DFT results

## rhombohedral RbErS2 in R-3m, -1% uniaxial deformation along [1-100]
DFT-PBEsol results
max. atomic spin moment ms: 2.731 μB
strain energy Es: -8.972 meV atom⁻¹
longitudinal stress in uniaxial tension (+) or compression (−): -0.172 GPa

## trigonal Ba3Fe2SnO9 in P-3m1
DFT-PBEsol results
max. atomic spin moment ms: 3.073 μB

## tetragonal FrMnP in P4/nmm
DFT-HSE06 results
max. atomic spin moment ms: 3.863 μB

## tetragonal YUO4 in P4/mmm, biaxial ε∥ = +0.8%, (001) plane
MGGAC results
max. atomic spin moment ms: 1.147 μB

## rhombohedral vanadium(IV) selenide in R3m, under 0.5 GPa pressure
DFT-r2SCAN results
max. atomic spin moment ms: 1.116 μB

## monoclinic Hf2MnSe3S3 in Cm, in the unit cell of Ti2MnSe3S3
HISS results
max. atomic spin moment ms: 3.742 μB

## rhombohedral Na2Mn3Cl8 in R-3m, up-up-down magnetic order
DFT-HSE06 results
max. atomic spin moment ms: 4.563 μB
energy relative to the solution from a ferromagnetic initial guess: -2.639 meV per Mn atom

## MnGe3S2Te2 in R-3m
DFT-r2SCAN results
max. atomic spin moment ms: 4.443 μB

## monoclinic ScMnCl5 in C2/c, collinear uudd ordering
DFT-PBEsol results
max. atomic spin moment ms: 4.080 μB
energy relative to the solution from a ferromagnetic initial guess: -2.552 meV per Mn atom

## Mg2VO3 in Immm, -2% uniaxial strain along [010]
PBEsol+SOC results
max. atomic spin moment ms: 2.316 μB
largest absolute orbital contribution to an atom's magnetic moment: 0.030 μB

## orthorhombic CsKMoOF5 in Imm2
BEEF-vdW results
max. atomic spin moment ms: 0.871 μB

## molysite (iron trichloride) in R-3
rev-vdW-DF2 results
remark: not the ground state
max. atomic spin moment ms: 3.825 μB
measured: ordered moment = 4.3 μB (for Fe, 4.2 K)

## CoPd3 in P4/nmm
BEEF-vdW results
remark: doubtful
max. atomic spin moment ms: 1.846 μB
measured: CoPd3 (alloy, Fm-3m): ordered moment = 2 μB (for Co, neutron diffuse scattering)

## rhombohedral Ni2ZrSnO6 in R3, collinear AFM, moments changing sign from one (0001) plane to the next
DFT-r2SCAN results
max. atomic spin moment ms: 1.616 μB
E − E(FM start): -29.90 meV per Ni atom

## tetragonal Ti4IrCo in P4/mmm, +1.2% shear, axes [100] and [001]
DFT-PBEsol results
remark: doubtful
max. atomic spin moment ms: 0.301 μB

## monoclinic C4H12Br4CuN2 in C2/c, under 12 GPa pressure
HSE06+D3 results
max. atomic spin moment ms: 0.512 μB

## rhombohedral Y16Ni4Zn3Al in R3m
DFT-PBE results
max. atomic spin moment ms: 0.000 μB

## Ag2MnGeS4 in I-4, spins parallel
DFT-PBEsol results
max. atomic spin moment ms: 4.090 μB

## monoclinic MnAsS4 in C2/m, magnetic configuration: parallel
DFT-HSE06 results
max. atomic spin moment ms: 3.174 μB

## monoclinic V2Zr2Se7Te in Pm, in the unit cell of Hf2Zr2Se7Te
HSE06+D3(BJ) results
max. atomic spin moment ms: 1.805 μB

## hexagonal cesium trichlorovanadate(II) in P63/mmc
DFT-HSE06 results
remark: doubtful: the run may have ended in a false, metastable or unconverged electronic or spin state
max. atomic spin moment ms: 2.092 μB
measured: ordered moment = 1.97 μB (for V, neutron diffraction)

## AgNiI4 in C2, +4.5% shear strain between [010] and [100]
DFT-HSE06 results
max. atomic spin moment ms: 1.521 μB

## monoclinic MoPO5 in C2/c, under 4 GPa pressure
DFT-r2SCAN results
max. atomic spin moment ms: 0.944 μB

## monoclinic BaFeSeO6 in C2, magnetic configuration: parallel
LDA+U results
max. atomic spin moment ms: 3.281 μB

## tetragonal Ru2Ir9Co in P4/mmm, biaxial ε∥ = -0.5%, (100) plane
DFT-PBEsol results
remark: doubtful
max. atomic spin moment ms: 0.526 μB

## cubic TiNbF6 in Fm-3m
r²SCAN+SOC results
remark: doubtful
max. atomic spin moment ms: 1.111 μB
largest absolute orbital contribution to an atom's magnetic moment: 0.161 μB

## triclinic Ba2LaRuO6 in P-1
HLE17 results
max. atomic spin moment ms: 2.139 μB
measured: ordered moment = 1.96 μB (powder, for Ru, neutron diffraction)

## monoclinic Sr2FeCuO4 in C2/m, under 1.5 GPa pressure
r²SCAN+rVV10 results
max. atomic spin moment ms: 2.552 μB

## monoclinic MgAg2MnO4 in P2/m, biaxial ε∥ = -1.5%, (001) plane
DFT-r2SCAN results
max. atomic spin moment ms: 2.653 μB
strain energy Es: 4.651 meV atom⁻¹
mean in-plane stress σ∥ (positive = tensile): -4.346 GPa

## trigonal CsMnFeCl6 in P312
DFT-r2SCAN results
remark: not the ground state
max. atomic spin moment ms: 4.567 μB

## monoclinic CsRuO3 in P21/c
DFT-PBEsol results
remark: not the ground state; doubtful
max. atomic spin moment ms: 0.459 μB

## C8H12Cl4N4O2V2 in P-1
r²SCAN+D3(BJ) results
max. atomic spin moment ms: 0.734 μB